DFT results

1. Pb2MoO5 (space group C2/m): r2SCAN+U calculated band gap 3.12 eV; vs experiment: band gap 4.25 eV (single crystal, optical absorption edge)
2. MoK3F6 (space group Fm-3m): GGA-PBE formation energy -2.59 eV/atom
3. CaCuTeI (space group P3m1): r²SCAN volume 30.0 Å³/atom
4. V2Ir6B (space group Fm-3m): r²SCAN formation energy -0.41 eV/atom
5. EuTc5H4 (space group Cmmm): r²SCAN density 9.19 g/cm³, energy above competing phases 339 meV/atom, cohesive energy 4.23 eV/atom, states at Fermi level 0.65 per eV per atom
6. NbLiF6 (space group R-3): r²SCAN volume 13.3 Å³/atom
7. UNb3 (space group Fm-3m): r²SCAN calculated band gap 0.00 eV
8. CsSrBrCl2 (space group P4/mbm): r2SCAN+rVV10 formation energy -2.55 eV/atom